{"compound": "LiO3(010) surface", "space_group": "Imm2", "system": "thickness t = 5.0 Å", "method": "optB88-vdW", "remark": "doubtful", "vacuum work function [eV]": 6.64}
{"compound": "MgTi2Nb", "space_group": "P4/mmm", "method": "DFT-r2SCAN", "electronic DOS in a window of about ±0.4 eV centered on the Fermi energy [states/eV per atom]": 1.237}
{"compound": "Cs4Pb4I3Cl9", "space_group": "Pm", "method": "DFT-r2SCAN", "enthalpy of formation [eV/atom]": -1.64}
{"compound": "TiWB2(110) surface", "space_group": "Amm2", "system": "thickness t = 6.6 Å", "method": "DFT-HSE06", "remark": "doubtful: it includes the strain energy of another functional's geometry", "surface energy [J/m^2]": 3.47}
{"compound": "ordered Hf0.6Ti0.4N", "space_group": "I4/mmm", "system": "neutral H at an interstitial site, 50-atom simulation cell, with respect to the elemental phases", "method": "PET-OMat-S (machine-learned potential)", "formation energy [eV]": 1.65}
{"compound": "CoPtNi6", "space_group": "P4/mmm", "system": "neutral vacant Pt site, 32-atom simulation cell, with respect to the elemental phases", "method": "DFT-r2SCAN", "remark": "doubtful: it includes the strain energy of another functional's geometry", "formation energy [eV]": 1.77}
{"compound": "NaInSe2(11-20) surface", "space_group": "R-3m", "system": "thickness t = 9.9 Å", "method": "PBEsol+D3", "ionization potential [eV]": 4.95}
{"compound": "AuAg4In", "system": "(100) film, about 13 Å thick (on the ordered crystal's own axes), with Ni for the outermost Ag", "method": "DFT-PBEsol", "electronic DOS in a window of about ±0.2 eV centered on the Fermi energy [states/eV per atom]": 0.457}
{"compound": "CaMo6Se8", "space_group": "R-3", "system": "I substituting for Se (next to 1 Ca and 3 Mo), 1 in 16", "method": "DFT-PBEsol", "electronic DOS in a window of about ±0.4 eV centered on the Fermi energy [states/eV per atom]": 0.395}
{"compound": "LiCaSb", "space_group": "Pnma", "system": "Li-site Cd, on 1 of 8 sublattice sites", "method": "LAK", "remark": "doubtful", "total magnetic moment per cell [μB]": 0.483, "largest local spin magnetic moment μ_spin [μB]": 0.060}
{"compound": "AuCoO2(11-20) surface", "space_group": "R-3m", "system": "thickness t = 10.0 Å", "method": "r2SCAN+rVV10", "vacuum work function [eV]": 4.94}
{"compound": "geikielite (MgTiO3)", "space_group": "R-3", "system": "Y substituting for Mg, 1 in 8", "method": "DFT-PBEsol", "total magnetic moment per cell [μB]": 1, "largest local spin magnetic moment μ_spin [μB]": 0.239}
{"compound": "CdSnO3(010) surface", "space_group": "P2_1/m", "system": "thickness t = 8.1 Å", "method": "HSEsol", "remark": "doubtful: it includes the strain energy of another functional's geometry", "surface energy [J/m^2]": 1.25}
{"compound": "MnFeAl2", "space_group": "I-4m2", "method": "PBEsol+DMFT", "largest local d moment surviving at long times in the paramagnet [μB]": 2.704, "largest instantaneous d-shell magnetic moment [μB]": 3.059}
{"compound": "CaLa2Ir", "space_group": "R-3m", "system": "(11-20) surface, 6.2 Å film", "method": "DFT-r2SCAN", "surface energy [J/m^2]": 0.81}
{"compound": "Nb5Se4(110) surface", "space_group": "I4/m", "system": "thickness t = 7.0 Å", "method": "HSE03", "computed band gap [eV]": 0.00, "observed": "bulk Nb5Se4 (I4/m): band gap 0 eV (a metal, no gap)"}
{"compound": "CaPd2Sb", "space_group": "Pnma", "system": "Ca-site La, on 1 of 8 sublattice sites", "method": "DFT-r2SCAN", "electronic DOS in a window of about ±0.4 eV centered on the Fermi energy [states/eV per atom]": 0.307}
{"compound": "RbTlS(11-20) surface", "space_group": "P3m1", "system": "thickness t = 4.3 Å", "method": "DFT-PBEsol", "ionization potential [eV]": 3.65}
{"compound": "Hf3VSe6Te2", "space_group": "Pm", "system": "2D sheet, 1 layer thick", "method": "TASK", "vacuum work function [eV]": 5.74}
{"compound": "BiAlO3", "space_group": "Pnma", "system": "(100) surface, 10.8 Å film", "method": "DFT-PBEsol", "CBM depth below vacuum [eV]": 3.28}
{"compound": "Ca2Bi2Se5", "space_group": "P-3m1", "system": "Ca-site Lu, on 1 of 8 sublattice sites", "method": "PET-MAD-S 1.6+D3(BJ) (machine-learned potential)", "ΔE_sub [eV]": -0.01}
{"compound": "Pt2SnBi(11-20) surface", "space_group": "P-6m2", "system": "thickness t = 4.2 Å", "method": "optB86b-vdW", "remark": "doubtful", "vacuum work function [eV]": 4.21}
{"compound": "WVS2Se2", "space_group": "Pm", "method": "r2SCAN+D3(BJ)", "lattice parameter a [Å]": 5.602, "b [Å]": 3.238, "cell parameter along the c axis [Å]": 12.61}
{"compound": "MnCoFe3Ni3", "space_group": "I4mm", "method": "HSE03", "computed band gap [eV]": 0.00}
{"compound": "Ti7NbN8", "space_group": "R-3m", "method": "LAK", "electronic DOS in a window of about ±0.4 eV centered on the Fermi energy [states/eV per atom]": 0.412}
{"compound": "ordered Cd0.5Zn0.5O", "space_group": "P-4m2", "system": "neutral vacant O site (next to 4 Cd), 32-atom simulation cell, with respect to the elemental phases", "method": "DFT-HSE06", "remark": "doubtful: it includes the strain energy of another functional's geometry", "formation energy [eV]": 2.32}
{"compound": "elpasolite-type K2LiFeF6", "system": "neutral vacant Li site, 40-atom simulation cell", "method": "DFT-PBEsol", "total magnetic moment per cell [μB]": 19, "largest local spin magnetic moment μ_spin [μB]": 4.029}
{"compound": "ordered AlP0.4As0.6(100) surface", "space_group": "C2", "system": "thickness t = 4.4 Å", "method": "DFT-PBEsol", "surface energy [J/m^2]": 1.49}
{"compound": "ordered CdSiP1.5As0.5", "space_group": "C2", "method": "DFT-HSE06", "enthalpy of formation [eV/atom]": -0.26}
{"compound": "U4ReOsAl6", "space_group": "P-3m1", "method": "mBEEF", "computed band gap [eV]": 0.00}
{"compound": "Mg2Cd3ZnS6", "space_group": "P3m1", "system": "Ag substituting for Cd (site 1 of 3), 1 in 12", "method": "DFT (LDA)", "remark": "doubtful: the moment doesn't fit the electron count, so bands are partly filled on this k-mesh", "total magnetic moment per cell [μB]": 0.531, "largest local spin magnetic moment μ_spin [μB]": 0.114}
{"compound": "wadsleyite (Mg2SiO4)", "system": "Mg-site Mo (site 2 of 3), on 1 of 16 sublattice sites", "method": "DFT-r2SCAN", "remark": "doubtful: differences from other cells or methods may come from unequal k-meshes, smearings or other settings", "largest local spin magnetic moment μ_spin [μB]": 1.263}